Computed values

HSE12s run on BaSn2 (space group P-3m1) finished: mean atomic volume = 35.8 A^3/atom; vs experiment: volume 34.65 Å³/atom (293 K, diffraction)
PBEsol run on In2Na2OSe3 (space group C2) finished: formation energy = -0.95 eV/atom
r2SCAN+D3(BJ) run on Te (tellurium) (space group P3121), P = 1 GPa finished: calculated Eg^dir = 0.192 eV; vs experiment: Te (P3121) at ambient pressure: band gap 0.33 eV (0 K)
HSE06 run on Li3Ca2 (space group P-3m1) finished: lowest optical-branch frequency at the BZ center (negative for an imaginary mode) = 89.51 1/cm